{"compound": "tetragonal Mg3Se2Te", "space_group": "I-4m2, tetragonal", "method": "PET-OMat-S+D3(BJ) (machine-learned potential)", "elastic constant C44 [GPa]": 17.90, "Poisson's ratio νH in the Hill approximation": 0.368, "polycrystalline longitudinal sound velocity [km s⁻¹]": 4.189, "aggregate shear-wave velocity VS [km s⁻¹]": 1.915, "elastic Debye temperature θD [K]": 211.4}
{"compound": "trigonal Sn3Cd3S4Se2", "space_group": "P3m1, trigonal", "method": "DFT-PBEsol", "elastic constant C44 [GPa]": 36.70, "Poisson's ratio νH in the Hill approximation": 0.316, "polycrystalline longitudinal sound velocity [km s⁻¹]": 4.207, "aggregate shear-wave velocity VS [km s⁻¹]": 2.181, "elastic Debye temperature θD [K]": 257.7}
{"compound": "Ba2BiI", "space_group": "R-3m", "method": "PET-OMAD-S (machine-learned potential)", "elastic constant C44 [GPa]": 13.74, "Poisson's ratio νH in the Hill approximation": 0.261, "polycrystalline longitudinal sound velocity [km s⁻¹]": 2.451, "aggregate shear-wave velocity VS [km s⁻¹]": 1.395, "elastic Debye temperature θD [K]": 129.7}
{"compound": "Lu3AgGa2", "space_group": "P4/mmm", "method": "PET-OMat-S (machine-learned potential)", "remark": "doubtful: it relaxed to a cell whose proportions differ from the given one's by over 8%", "elastic constant C44 [GPa]": 49.08, "Poisson's ratio νH in the Hill approximation": 0.324, "polycrystalline longitudinal sound velocity [km s⁻¹]": 3.255, "aggregate shear-wave velocity VS [km s⁻¹]": 1.662, "elastic Debye temperature θD [K]": 198.6}
{"compound": "hexagonal YHBr2", "space_group": "P6_3/mmc, hexagonal", "method": "PET-MAD-S 1.6+D3(BJ) (machine-learned potential)", "elastic constant C44 [GPa]": 7.16, "Poisson's ratio νH in the Hill approximation": 0.227}
{"compound": "alpha-cristobalite-like carbon dioxide", "method": "DFT-PBEsol", "elastic constant C44 [GPa]": 194.1, "largest normal-mode wavenumber at the simulation cell's Brillouin-zone center [cm-1]": 1242, "Poisson's ratio νH in the Hill approximation": 0.112, "polycrystalline longitudinal sound velocity [km s⁻¹]": 9.900, "aggregate shear-wave velocity VS [km s⁻¹]": 6.543, "elastic Debye temperature θD [K]": 1086, "expt.": "CO2 (Pa-3): Poisson's ratio 0.26 (80 K), longitudinal speed of sound 2.9 km/s (80 K, sound velocity measurement by Yamashita and Kato), transverse speed of sound 1.65 km/s (80 K, sound velocity measurement by Yamashita and Kato), Debye temperature 151.8 K (calorimetric, low-temperature limit)"}
{"compound": "hexagonal LuCaS2", "space_group": "P6_3/mmc, hexagonal", "method": "PET-OMAD-S (machine-learned potential)", "elastic constant C44 [GPa]": 47.15, "Poisson's ratio νH in the Hill approximation": 0.287, "polycrystalline longitudinal sound velocity [km s⁻¹]": 4.534, "aggregate shear-wave velocity VS [km s⁻¹]": 2.476, "elastic Debye temperature θD [K]": 300.8}
{"compound": "TlAgTe", "space_group": "P-6m2", "method": "DFT-PBEsol", "elastic constant C44 [GPa]": 10.94, "Poisson's ratio νH in the Hill approximation": 0.343, "polycrystalline longitudinal sound velocity [km s⁻¹]": 2.538, "aggregate shear-wave velocity VS [km s⁻¹]": 1.240, "elastic Debye temperature θD [K]": 134.9}
{"compound": "hexagonal AuAgK2Te2", "space_group": "P-6m2, hexagonal", "method": "MACE-MPA-0 (machine-learned potential)", "elastic constant C44 [GPa]": 7.08, "Poisson's ratio νH in the Hill approximation": 0.279, "polycrystalline longitudinal sound velocity [km s⁻¹]": 2.736, "aggregate shear-wave velocity VS [km s⁻¹]": 1.514, "elastic Debye temperature θD [K]": 155.9}
{"compound": "tetragonal HfMgBaSe4", "space_group": "P4/nbm, tetragonal", "method": "PET-OMAD-S+D3(BJ) (machine-learned potential)", "elastic constant C44 [GPa]": 5.23, "Poisson's ratio νH in the Hill approximation": 0.325, "polycrystalline longitudinal sound velocity [km s⁻¹]": 2.847, "aggregate shear-wave velocity VS [km s⁻¹]": 1.449, "elastic Debye temperature θD [K]": 157.0}
{"compound": "rhombohedral ZnCd4Se2Te3", "space_group": "R3m, rhombohedral", "method": "Stillinger-Weber (force field)", "elastic constant C44 [GPa]": 21.97, "Poisson's ratio νH in the Hill approximation": 0.295, "polycrystalline longitudinal sound velocity [km s⁻¹]": 3.720, "aggregate shear-wave velocity VS [km s⁻¹]": 2.006, "elastic Debye temperature θD [K]": 214.2}
{"compound": "tetragonal GaIr2Mo", "space_group": "P4/mmm, tetragonal", "method": "PET-OMat-S (machine-learned potential)", "elastic constant C44 [GPa]": 118.1, "Poisson's ratio νH in the Hill approximation": 0.293, "polycrystalline longitudinal sound velocity [km s⁻¹]": 5.151, "aggregate shear-wave velocity VS [km s⁻¹]": 2.789, "elastic Debye temperature θD [K]": 378.8}
{"compound": "rhombohedral Al2TeSe", "space_group": "R3m, rhombohedral", "method": "MACE-MPA-0+D3(BJ) (machine-learned potential)", "elastic constant C44 [GPa]": 11.94, "Poisson's ratio νH in the Hill approximation": 0.268}
{"compound": "rhombohedral Sn2GeSi7", "space_group": "R3m, rhombohedral", "method": "PET-OMAD-S (machine-learned potential)", "elastic constant C44 [GPa]": 32.14, "Poisson's ratio νH in the Hill approximation": 0.278, "empirically estimated Vickers hardness [GPa]": 5.577, "polycrystalline longitudinal sound velocity [km s⁻¹]": 5.716, "aggregate shear-wave velocity VS [km s⁻¹]": 3.169, "elastic Debye temperature θD [K]": 370.2}
{"compound": "trigonal Ga6In2Se7S", "space_group": "P3m1, trigonal", "method": "PET-MAD-S 1.6+D3(BJ) (machine-learned potential)", "elastic constant C44 [GPa]": 9.88, "Poisson's ratio νH in the Hill approximation": 0.258}
{"compound": "tetragonal AuRuZrSc", "space_group": "P4mm, tetragonal", "method": "MACE-MPA-0 (machine-learned potential)", "elastic constant C44 [GPa]": 41.81, "Poisson's ratio νH in the Hill approximation": 0.352, "polycrystalline longitudinal sound velocity [km s⁻¹]": 4.207, "aggregate shear-wave velocity VS [km s⁻¹]": 2.011, "elastic Debye temperature θD [K]": 254.3}